{"formula": "Zr₅Sn₃", "sg": "P6₃/mcm", "xc": "GGA-PBE", "a [Å]": 8.538, "c lattice constant [Å]": 5.802, "experiment": "a = 8.461, c = 5.777 Å (hexagonal Mn5Si3-type, powder XRD Rietveld refinement)"}